Formula, Symmetry, Case, Method, Remark, Result, observed
Sr2PbSnO6, P21/c, at 8 GPa, GGA-PBEsol, -, computed min. direct gap 1.702 eV, -
tetragonal Cl1 Cs1 Li2 Te1, I4mm, -, r2SCAN-L, doubtful, hole effective mass (harmonic mean over directions) 1.240 m_e, -
rhombohedral Al1 Cl6 Cr1, R3̄, -, GGA-PBEsol, -, elastic stiffness constant C33 102.2 GPa; elastic stiffness constant C44 43.46 GPa; highest spin magnetic moment among all atomic sites 2.714 μB; ν_VRH 0.182; longitudinal wave speed cL in a polycrystal 5.364 km s⁻¹; transverse wave speed cT in a polycrystalline solid 3.343 km s⁻¹, -
monoclinic Ag1 Al2 I1 Se3, Cm, lattice fixed to that of AgAl₂S₃I, OFR2, -, computed band gap 1.76 eV, -
monoclinic O4 Si1 Ti1, P2/c, lattice fixed to that of SnSiO₄, HSE, -, computed min. direct gap 3.912 eV, -
monoclinic Ag4 In1 Sn1, C2/m, lattice fixed to that of AuAg₄Sn, GGA-PBEsol, -, N(E) within ~0.2 eV of EF 0.288 states/eV per atom, -
LuHBr2, P63/mmc, -, PET-OMAD-S+D3(BJ) (machine-learned potential), -, softest optical mode frequency at q = 0 (negative if unstable) 17.14 cm⁻¹, -
orthorhombic Al5 Nb3, Cmmm, -, GAM, -, softest optical mode frequency at q = 0 (negative if unstable) 130.7 cm⁻¹, -
triclinic Na2 Rb2 S3 Se1 Zr1, P1, -, SG4, doubtful: it includes the strain energy of another functional's geometry, formation energy from the elements -1.22 eV atom⁻¹, -
orthorhombic Br1 I2 La1, Cmcm, -3% (010) biaxial strain, rVV10, -, E_strain 14.69 meV per atom; direction-averaged in-plane stress σip (positive for tension) -2.198 GPa, -
Ti5Pd, Cmmm, +1% uniaxial strain along [100], MEAM (force field), -, uniaxial stress σ (positive in tension) 0.841 GPa, -
RhSn, P63/mmc, -, DFT-LDA, -, cell volume per atom 18.4 A^3/atom, RhSn (P213): volume 16.90 Å³/atom (diffraction)
orthorhombic Pt1 Ta5, Cmmm, -, r²SCAN, without LO-TO splitting, highest phonon wavenumber at q = 0 (without LO–TO splitting) 186 cm⁻¹, -
BaCa2Sb2, P-3m1, -, r²SCAN, -, hole effective mass (harmonic mean over directions) 0.574 m_e; Hill shear modulus 18.51 GPa; polycrystalline Young's modulus (Hill) 46.53 GPa; elastic stiffness constant C11 56.69 GPa; elastic stiffness constant C12 24.94 GPa, -
hexagonal Hf1 N1 Y1, P6̄m2, -, r²SCAN, -, cell volume per atom 17.6 A^3/atom, -
Ba2CaH6, Fm-3m, -, vdW-DF3-opt2, -, formation energy from the elements -0.45 eV atom⁻¹, -
InAl4P4As, R3m, -2% uniaxial strain along [1-100], GGA-PBEsol, -, E_strain 3.025 meV per atom; uniaxial stress σ (positive in tension) -2.191 GPa, -
GdCuO2, P63/mmc, -3% biaxial strain in the (0001) plane, HSE, -, highest spin magnetic moment among all atomic sites 6.927 μB; E_strain 18.54 meV per atom; direction-averaged in-plane stress σip (positive for tension) -6.363 GPa, -
monoclinic Si4 Ti1 V1 Zr2, Pm, -, MACE-MPA-0 (machine-learned potential), -, Hill shear modulus 87.27 GPa; polycrystalline Young's modulus (Hill) 216.9 GPa; ν_VRH 0.243; longitudinal wave speed cL in a polycrystal 7.076 km s⁻¹; transverse wave speed cT in a polycrystalline solid 4.125 km s⁻¹; ΘD (elastic) 541.4 K, -
tetragonal Ta3 W2, I4/mmm, lattice fixed to that of Ta₃Nb₂, LDA+SOC, -, N(E) within ~0.2 eV of EF 0.942 states/eV per atom, -
tetragonal Ba1 Rb1 Sb1, P4/nmm, -, PET-OMat-S+D3(BJ) (machine-learned potential), -, elastic stiffness constant C44 4.81 GPa; ν_VRH 0.318; longitudinal wave speed cL in a polycrystal 2.546 km s⁻¹; transverse wave speed cT in a polycrystalline solid 1.316 km s⁻¹; ΘD (elastic) 119.2 K, -
orthorhombic ordered Cd₀.₂₅Mg₀.₅Zn₀.₂₅Se₀.₂₅Te₀.₇₅, Amm2, -, vdW-DF3-opt1, -, effective mass of electrons 0.13 m_e, -
AlAsO4, F-43m, -, GW (G0W0@HSE06), -, computed min. direct gap 8.578 eV, -
monoclinic N1 O1 P1, Cc, -, HSE, -, computed min. direct gap 7.288 eV, -